Calculated properties

revPBE0 gives RhCdTlI6 (space group P312, No. 149) a computed band gap of 2.88 eV.
DFT-HSE06 gives wurtzite lithium chloride a computed band gap of 7.35 eV. Experimentally, LiCl (Fm-3m) has a band gap of 9.4 eV.